| compound | space group | system | functional | volume [Å^3/atom] | lab value |
|---|---|---|---|---|---|
| CaTiCu<sub>2</sub> | P4/mmm | - | GGA-PBEsol | 17.1 | - |
| Ga<sub>5</sub>As<sub>4</sub>Sb | I-4m2 | - | PET-OMAD-S (machine-learned potential) | 23.8 | - |
| Sr2MgB2O6 | C2/m | - | PET-OMat-S (machine-learned potential) | 11.7 | volume = 11.35 Å³/atom (113 K, diffraction) |
| MoGeSi | P4/mmm | - | PET-OMat-S (machine-learned potential) | 14.4 | - |
| Cu<sub>2</sub>GeSe<sub>3</sub> | Cc | - | MACE-MPA-0 (machine-learned potential) | 22.2 | volume = 21.48 Å³/atom (293 K, diffraction) |
| TaNi2Cu | I4/mmm | - | HSE | 12.4 | - |
| CaCu<sub>2</sub>Ga<sub>3</sub> | P6/mmm | - | r²SCAN+SOC | 16.5 | - |
| Ti<sub>6</sub>Al<sub>3</sub>CN<sub>2</sub> | C2/m | - | AM05 | 13.2 | - |
| TaRu<sub>3</sub> | Pm-3m | - | optPBE-vdW | 14.9 | - |
| Ag | - | ε_[111] = -0.8%, uniaxial | SCAN | 16.9 | unstrained Ag (Fm-3m): volume = 17.05 Å³/atom (293 K, diffraction) |
| MgTaIrZn | F-43m | - | rVV10 | 16.1 | - |
| TaNbPt<sub>10</sub> | C2/m | - | optPBE-vdW | 16.1 | - |